{"compound": "rock-salt NaCl", "space_group": "Fm-3m", "method": "DFT-PBEsol", "low-frequency dielectric constant": 6.0, "lab value": "static permittivity = 5.9 (rocksalt, at 1 kHz)"}
{"compound": "Al4AsP3", "space_group": "P-43m", "method": "DFT-PBE", "low-frequency dielectric constant": 10.7}
{"compound": "YVO4", "space_group": "I41/amd", "method": "DFT-PBEsol", "low-frequency dielectric constant": 11.5, "lab value": "static permittivity = 9.9 (polycrystal, microwave dielectric measurement)"}
{"compound": "Ag4Br3Cl", "space_group": "Pm-3m", "method": "DFT (r2SCAN)", "low-frequency dielectric constant": 13.6}
{"compound": "GeN4Si2", "space_group": "Imma", "method": "DFT-PBEsol", "low-frequency dielectric constant": 14.2}
{"compound": "AlGaO3", "space_group": "R-3", "method": "DFT-PBEsol", "low-frequency dielectric constant": 12.4}
{"compound": "Ga2InO6Sc", "space_group": "P-3m1", "method": "DFT-PBEsol", "low-frequency dielectric constant": 17.9}
{"compound": "spinel zinc rhodium oxide", "method": "DFT-PBE", "remark": "doubtful", "low-frequency dielectric constant": 13.0}
{"compound": "AgBr2Cl3Li4", "space_group": "Immm", "method": "DFT-PBEsol", "low-frequency dielectric constant": 20.8}
{"compound": "ZrAsPS6", "space_group": "Pm", "method": "DFT-PBE", "low-frequency dielectric constant": 11.1}
{"compound": "zinc-blende beryllium selenide", "method": "DFT-PBEsol", "low-frequency dielectric constant": 7.7}
{"compound": "TiGeSi2N4O2", "space_group": "P1", "method": "DFT-PBEsol", "low-frequency dielectric constant": 7.9}
{"compound": "ilmenite CdSnO3", "space_group": "R-3", "method": "DFT-PBEsol", "remark": "doubtful", "low-frequency dielectric constant": 12.5}
{"compound": "Ge4N8SiSn", "space_group": "Pm", "method": "DFT (r2SCAN)", "low-frequency dielectric constant": 10.4}
{"compound": "hexagonal lanthanum oxide", "method": "DFT-PBEsol", "low-frequency dielectric constant": 26.2, "lab value": "static permittivity = 30 (hexagonal)"}
{"compound": "Ga2PSb", "space_group": "I-42d", "method": "DFT-PBEsol", "remark": "doubtful", "low-frequency dielectric constant": 16.2}
{"compound": "Al2GaIn3N6", "space_group": "Cm", "method": "DFT-PBEsol", "remark": "doubtful", "low-frequency dielectric constant": 11.9}
{"compound": "MgZnCdO3", "space_group": "Cm", "method": "DFT-PBEsol", "remark": "doubtful", "low-frequency dielectric constant": 9.7}
{"compound": "BrClNa2", "space_group": "P4/mmm", "method": "DFT-PBEsol", "low-frequency dielectric constant": 6.9}
{"compound": "CdGeO6SiZn", "space_group": "R3", "method": "DFT-PBEsol", "low-frequency dielectric constant": 14.3}
{"compound": "cubic CsCdCl3", "space_group": "Pm-3m", "method": "DFT-PBEsol", "low-frequency dielectric constant": 11.9}
{"compound": "MgS8Sc4Zn", "space_group": "F-43m", "method": "DFT-PBEsol", "remark": "doubtful", "low-frequency dielectric constant": 16.5}
{"compound": "AgAlF5K", "space_group": "Pmmm", "method": "DFT-PBEsol", "low-frequency dielectric constant": 9.0}
{"compound": "rhombohedral aluminum fluoride", "method": "DFT-PBE", "low-frequency dielectric constant": 5.0, "lab value": "static permittivity = 6"}